Crystal  Symmetry  Case  Theory  Remark  Result  experimental value
TiAuAl  F-43m  -  RPA@r2SCAN  -  E_form -0.42 eV/atom  -
YNi2GeSb  Fmm2  -  HSE06  -  DOS within ~0.4 eV of E_F 0.334 states/eV per atom  -
Y2RuNiZn  Imm2  -1% biaxial strain in the (001) plane  MACE-MPA-0 (machine-learned potential)  without LO-TO splitting  ω_max(Γ) 193 cm-1  -
Ti3RuAg4  P4/mmm  on the lattice of Ti3RuPd4  OFR2  -  calculated band gap E_g 0.00 eV  -
Y4Ti4Ga3Ge  I4mm  on the lattice of Y4Ti4Si3Ge  r2SCAN  without LO-TO splitting  ω_max(Γ) 272 cm-1  -
MgPbSe2  Pmn21  -  B3PW91  -  V/N 27.6 Å³/atom  -
AuCoSe2  P63/mmc  -  PBEsol  -  C33 305.5 GPa; C44 15.80 GPa; ν_VRH 0.372; longitudinal acoustic velocity (polycrystalline average) 3.872 km/s; transverse elastic wave velocity in the polycrystal 1.748 km/s; Debye characteristic temperature from elastic data 220.0 K  -
MnNbVO6  P1  on the lattice of CuNbVO6  PBEsol+DMFT  -  largest local d moment surviving at long times in the paramagnet 4.663 Bohr magnetons; maximum short-time (τ = 0) d-shell moment 4.700 Bohr magnetons  -
RbKPdBrCl3  Pm  -  r2SCAN  -  largest normal-mode wavenumber at the simulation cell's Brillouin-zone center 318.1 cm-1; RbKPdBr4–RbKPdCl4 mixing energy (Pmmm endmembers as reference) 0.672 meV/atom  -
CsPbO6I  P312  on the lattice of CsGeO6I  mBEEF  -  calculated band gap E_g 3.10 eV  -
ScAlN2  P4/mmm  -2.4% biaxial strain in the (001) plane  HSE06  -  length of lattice vector a 2.971 angstrom; length of lattice vector c 4.388 angstrom; volumetric mass density 4.287 g/cc; mean nearest-neighbour distance 2.101 angstrom; shortest Sc nearest-neighbour distance 2.101 angstrom; distance from scandium to the furthest atom in its first coordination sphere 2.194 angstrom  -
Ga2SbSe  C2/m  -  HSE06  -  calculated band gap E_g 0.00 eV  -
Ru3AlNi2  P3m1  -  HISS  -  calculated band gap E_g 0.00 eV  -
BiCuSeO  P4/nmm  -  r2SCAN  -  V/N 17.3 Å³/atom  -
Ti2ZrS5Se  P3m1  -  rVV10  -  V/N 21.3 Å³/atom  -
MgPbSSe  P4/mmm  -  PBEsol  -  lowest zone-centre optic mode frequency (negative when imaginary) -113.4 cm-1  -
Ga (gallium)  P-1  -  MACE-MPA-0 (machine-learned potential)  -  V/N 19.1 Å³/atom  Ga (Cmcm): volume 18.68 Å³/atom (257 K, diffraction)
Cs2Li2ZrSe4  C222  -  r2SCAN  -  length of lattice vector a 6.382 angstrom; cell length b 14.33 angstrom; length of lattice vector c 6.368 angstrom; volumetric mass density 3.915 g/cc; mean nearest-neighbour distance 2.832 angstrom; average distance between Cs and its 16 nearest neighbours 4.074 angstrom  -
RuAl2  Fddd  +1% biaxial strain in the (100) plane  r2SCAN  -  length of lattice vector a 4.683 angstrom; cell length b 8.059 angstrom; length of lattice vector c 8.871 angstrom; volumetric mass density 6.151 g/cc; mean nearest-neighbour distance 2.588 angstrom; shortest Al nearest-neighbour distance 2.588 angstrom  RuAl2 (Fddd): a = 4.715 Å (on the paper's own axes); unstrained RuAl2 (Fddd): density 6.206 g/cm³ (X-ray)
NaICl2  C2/c  +2% biaxial strain in the (001) plane  HSE06  -  calculated E_g (direct) 2.720 eV; strain energy 0.816 meV/atom; average in-plane stress (tensile positive) 0.201 GPa  -
Zn7S3SeTe3  R3m  -  PET-OMat-S (machine-learned potential)  -  bulk elastic modulus 52 GPa  -
Ag3Al5  Fmm2  -  HSE06  doubtful: it includes the strain energy of another functional's geometry  E_form 0.00 eV/atom  -
Rh2PdAl  P4/mmm  -  r2SCAN  -  V/N 13.9 Å³/atom  -
Ag3CuCl4  I-42m  +3.6% biaxial strain in the (100) plane  r2SCAN+rVV10  -  V/N 23.8 Å³/atom  -